DFT results

monoclinic ordered In₀.₇₅Ga₀.₂₅As₀.₅Sb₀.₅ (space group C2/m), (100) surface, 20.1 Å film by r²SCAN-L => density of electronic states g(E) within roughly 0.2 eV on either side of the Fermi level 0.517 states/eV per atom
trigonal InBi₄Te₇ (space group P3̄m1) by r²SCAN+SOC => density of electronic states g(E) within roughly 0.4 eV on either side of the Fermi level 0.262 states/eV per atom
hexagonal LiBaP (space group P6̄m2), (112̄0) surface, 8.7 Å film by HISS => ionization potential 3.01 eV
orthorhombic MgCrAlO₄ (space group Imma) by DFT (PBEsol) => ΔHf -2.41 eV atom⁻¹
rhombohedral Ba₂Pd₆SiP (space group R3̄m), Cᵢ (q = 0), 30-atom cell, from the pure elements by hybrid DFT (HSE06) (remark: doubtful: it includes the strain energy of another functional's geometry) => formation enthalpy 2.27 eV
Ca6Zn5Ga (space group Cmmm), (010) surface, 15.3 Å film by DFT (r2SCAN) => E_surf 0.73 J/m²
BaCuBiAs (space group P4/nmm), (100) surface, 10.9 Å film by DFT (r2SCAN) => workfunction 3.80 eV
ordered In₀.₅Ga₀.₅S₀.₅Te₀.₅, V_Te (q = 0) in a sheet, 36-atom cell, from the pure elements by PET-OMat-S+D3(BJ) (machine-learned potential) => formation enthalpy 2.01 eV
Sn3Se4 (space group C2/m), (001) surface, 12.4 Å film by MACE-MPA-0 (machine-learned potential) => E_surf 0.30 J/m²
L12 TiIr₃, W_Ti, 1 in 8 by DFT (r2SCAN) => density of electronic states g(E) within roughly 0.4 eV on either side of the Fermi level 0.621 states/eV per atom
tetragonal Sr₅Au₄Ge (space group P4/mmm) by MACE-MPA-0 (machine-learned potential) => volume 28.7 A^3/atom
tetragonal MgAg₂SnSe₄ (space group I4̄2m) by DFT (PBEsol) => elastic stiffness coefficient c13 46.37 GPa, elastic stiffness coefficient c33 63.82 GPa, elastic stiffness coefficient c44 18.60 GPa, Poisson's ratio (Voigt–Reuss–Hill average) 0.386
triclinic Ba₂LaRuO₆ (space group P1̄) by DFT (r2SCAN) (remark: not the ground state; doubtful: differences from other cells or methods may come from unequal k-meshes, smearings or other settings) => largest single-site spin moment (m_max) 1.820 Bohr magnetons; vs lab value: ordered moment 1.96 μB (powder, for Ru, neutron diffraction)
monoclinic Cr₂CoIrC (space group C2/m) by DFT (r2SCAN) (remark: doubtful: it includes the strain energy of another functional's geometry) => excess enthalpy over a mechanical mixture of R3̄m Cr₂Ir₂C and R3̄m Cr₂Co₂C 39.56 meV per atom
monoclinic La₂Pd₂Au₃ (space group C2/m) by DFT (PBEsol) => lowest zone-centre optic mode frequency (negative when imaginary) 56.36 cm⁻¹
monoclinic Lu₂SiGeO₇ (space group Cm) by DFT (PBEsol) => transverse elastic wave velocity in the polycrystal 2.952 km s⁻¹, Debye temperature from elastic constants 418.2 K